First-principles data

PBE run on rutile vanadium dioxide finished: DOS within ~0.2 eV of EF = 0.513 states/eV per atom, DOS spin polarization near EF = 96.19 %
MACE-MPA-0 (machine-learned potential) run on Nb (niobium) (Im-3m, cubic) finished: C11 = 233.4 GPa, C12 = 120.2 GPa, C44 = -16.71 GPa; vs experimental value: C11 = 246 GPa (single crystal, 300 K), C12 = 134 GPa (single crystal, 298 K, adiabatic), C44 = 28.2 GPa (single crystal)